{"formula": "ZnSiO3", "sg": "R32", "case": "boron incorporated on the silicon sublattice, 1/8 substitution", "xc": "GGA-PBE", "theoretical largest eigenvalue gap in the neighborhood of the Fermi level [eV]": 2.815, "theoretical HOMO-LUMO gap [eV]": 0.000}
{"formula": "Ga2AlN3", "sg": "Cmc21", "case": "neutral Al-on-Ga antisite (site 2 of 2), 24-atom cell", "xc": "HSE06@PBE", "theoretical largest eigenvalue gap in the neighborhood of the Fermi level [eV]": 4.087, "theoretical HOMO-LUMO gap [eV]": 4.087, "experimental value": "Ga2AlN3 (alloy, P63mc): band gap 4.09 eV (film, photoluminescence peak)"}